Calculated properties

Formula & Symmetry & System & expt. & Theory & Atomic volume [Å³/atom] \\
\hline
boron antimonide (BSb) & P-6m2, hexagonal & - & - & rev-vdW-DF2 & 22.9 \\
W2Se3Te & P21/m, monoclinic & - & - & PET-OMat-S+D3(BJ) (machine-learned potential) & 21.3 \\
Sn3GeSe4 & Imma & - & - & r2SCAN & 27.5 \\
cesium hexaiodostannate(IV) (Cs2SnI6) & Fm-3m, cubic & ε_[111] = +2%, uniaxial & unstrained Cs2SnI6 (Fm-3m): volume 43.67 Å³/atom (293 K, diffraction) & PET-OMat-S (machine-learned potential) & 49.4 \\
Cs2AgSbF6 & Fm-3m & - & - & CHGNet 0.3.0 (machine-learned potential) & 20.5 \\
Fe2CoNi & P4mm & - & - & PBEsol & 11.0 \\
SrCdAsCl & Pmm2, orthorhombic & - & - & PBE+D3(BJ) & 26.2 \\
NbSbBr & P3m1, trigonal & under biaxial strain of +0.5% in the (0001) plane & - & PBE+D3(BJ) & 23.2 \\
MgB2TiO6 & R-3 & -0.8% biaxial strain in the (11-20) plane & - & SevenNet-0 (machine-learned potential) & 9.3 \\
GeSi2N4 & Pm, monoclinic & under biaxial strain of +2% in the (001) plane & - & PET-MAD-S 1.6 (machine-learned potential) & 11.3 \\
strontium hydride fluoride (SrHF) & F-43m, cubic & - & - & LDA & 15.2 \\
Be2PdZnAl2 & Pm, monoclinic & - & - & PBE & 14.5 \\